Calculated properties

LDA gives K4CuCrS4 [I222, No. 23] (remark: without LO-TO splitting) a maximum zone-center phonon frequency (no LO-TO splitting) of 358 cm⁻¹.
PBE+D3(BJ) predicts that TiMoS2Se2 [Pm, No. 6] has an electronic DOS in a window of about ±0.2 eV centered on the Fermi energy of 0.603 states/eV per atom.
WC predicts that a 2D sheet of CoCl2 (+1% uniaxial strain along a shortest lattice vector) has an IP of 6.25 eV.
optB88-vdW gives L12 TaIr3 [Pm-3m, No. 221] a volume of 15.2 Å3/atom. Experimentally, TaIr3 (Pm-3m) has a volume of 14.67 Å³/atom (diffraction).
WC predicts that Cu3PTe4 [I-42m, No. 121] has an electronic DOS in a window of about ±0.2 eV centered on the Fermi energy of 0.254 states/eV per atom.
PBEsol predicts that a 2D sheet of Mg2H2O3 has an electron affinity of 1.02 eV.
GFN1-xTB (tight binding) predicts that W2Mo2S3Se5 [P3m1, No. 156] (-3% biaxial strain in the (0001) plane) has a calculated bandgap energy of 0.92 eV.
LDA predicts that TiSiO4 [Cmmm] has a formation energy of -3.17 eV per atom.